Q: What does GGA-PBEsol give for a (11-20)-oriented surface of In2AlPSb2 (P3m1, no. 156) (4.4 Å thick)?
A: The theoretical band gap is 1.46 eV.

Task: estimate the PET-OMat-S (machine-learned potential) result for a (1 0 0)-oriented surface of Nb4Ta2C3 (C2/m, no. 12) (8.1 Å thick).
Answer: surface energy 3.12 J/m²

Task: estimate the PBE+D3 result for a sheet of Zn2PI (remark: doubtful).
Answer: electron affinity 2.93 eV

Q: What does r²SCAN give for a neutral S vacancy (next to 1 Cu and 3 Ga) in CuGaS2 (Pmn21) (32-atom cell)?
A: The mean outward shift of the defect site's first shell of neighbours is -0.303 Å and the largest shift of a host atom is 1.207 Å.

Task: estimate the GGA-PBE result for CsRbTeSe4 (Cm, no. 8).
Answer: theoretical band gap 0.88 eV

Task: estimate the BLYP result for a (10-10)-oriented surface of Ta2NbC3 (P-3m1, no. 164) (10.9 Å thick).
Answer: work function 3.96 eV

Q: What does PBE+D3(BJ) give for a V_Nb× center (next to 6 P) in NbPBr (P-6m2, no. 187) ((0001)-oriented, in-plane biaxial strain of -0.75%, supercell size 24 atoms)?
A: The density of states within about 0.4 eV of the Fermi level is 0.539 states/eV per atom.

Q: What does PBEsol+D3(BJ) give for a (10-10)-oriented surface of cinnabar-type HgTe (9.6 Å thick)?
A: The ionization potential is 4.65 eV.
As measured, HgTe (F-43m) has an ionisation energy of 5.5 eV (photoelectric threshold).

Task: estimate the r²SCAN result for the (010) surface of In5GaAs6 (Cm) (19.5 Å film) (remark: doubtful: it includes the strain energy of another functional's geometry).
Answer: surface energy 0.58 J/m²

Task: estimate the PET-OMAD-S (machine-learned potential) result for the (001) surface of LiAlO2 (P41212) (7.8 Å film).
Answer: surface energy 1.69 J/m²

Q: What does WC give for a Bi_Mo center in MoVS2Se2 (P3m1, no. 156) (site fraction 1/4)?
A: The density of states within about 0.4 eV of the Fermi level is 0.555 states/eV per atom, the spin polarisation near the Fermi level is -13.17 %, the net spin moment of the cell is 2.352 μB and the largest spin moment on one atom is 0.571 μB.

Q: What does DFT-LDA give for 3R-MoS2?
A: The theoretical band gap is 0.68 eV.

Task: estimate the MACE-MPA-0 (machine-learned potential) result for Ru2CoNiSi8 (C2/m, no. 12).
Answer: volume 14.1 Å³ per atom

Q: What does RPBE give for AlN (F-43m, no. 216)?
A: The theoretical smallest direct gap is 3.800 eV.
As measured, AlN (F-43m) has a smallest direct gap of 5.93 eV (film, spectroscopic ellipsometry).

Task: estimate the GGA-PBE result for HfZrSiGeO8 (I-4, no. 82).
Answer: hole mass (harmonic mean over directions) 1.552 m_e, highest zone-centre vibration of the computed cell 815.6 cm⁻¹ and energy of mixing from HfZrGe2O8 and HfZrSi2O8 in the I-4 structure 5.293 meV/atom

Q: What does PBE+D3(BJ) give for Bi4Sb4Se6Te5S (Pm) (remark: doubtful)?
A: The hole mass (harmonic mean over directions) is 0.189 m_e.